Calculations on PtCo3Si4 (No. 146) with r2SCAN yield a mean density of states in a window of roughly ±0.2 eV centred on EF of 0.424 states/eV per atom, a VRH shear modulus G of 88.45 GPa, a Hill-averaged Young's modulus of 235.9 GPa, an elastic stiffness c11 of 356.0 GPa, an elastic stiffness c12 of 173.1 GPa and an elastic stiffness c13 of 171.1 GPa.
Calculations on LaTaNbPt2 (No. 119) with r2SCAN yield a mean density of states in a window of roughly ±0.2 eV centred on EF of 1.221 states/eV per atom.
With r2SCAN, we obtain for Sc2GaAl2N5 (R-3m) a formation energy of -1.4 eV/atom.
With rMGGAC, we obtain for ordered Ga0.4Al0.6N (No. 44) (P = 5 GPa) (remark: doubtful: the run may have ended in a false, metastable or unconverged electronic or spin state) a calculated lowest direct band-gap energy E_dir of 4.128 eV. Experimentally, Ga0.4Al0.6N (alloy, wurtzite, P63mc) has a band gap of 4.72 eV (film, 295 K, optical transmission).
With SevenNet-0+D3(BJ) (machine-learned potential), we obtain for C4O6 (P21/c) (remark: doubtful: it relaxed to a cell whose proportions differ from the given one's by over 8%) a minimum optical phonon frequency ω_min at the Γ point (imaginary modes negative) of -30.38 cm^-1.
Calculations on Ti4IrAu (No. 123) with PBEsol+SOC yield a mean density of states in a window of roughly ±0.2 eV centred on EF of 0.503 states/eV per atom.
With HSEsol, we obtain for CdAl2O4 (No. 111) a calculated lowest direct band-gap energy E_dir of 4.092 eV.
Calculations on MgS (No. 160) with PBEsol yield a minimum optical phonon frequency ω_min at the Γ point (imaginary modes negative) of 44.01 cm^-1, a relative permittivity εr (electronic contribution, averaged over directions) of 4.143, a n∞ (orientational average) of 2.035 and an optical anisotropy Δn (ne − no) of 0.009. As measured, MgS (B1, Fm-3m) has a refractive index of 2.271 (at 589 nm). As measured, MgS (rock-salt, Fm-3m) has an electronic permittivity of 5.11.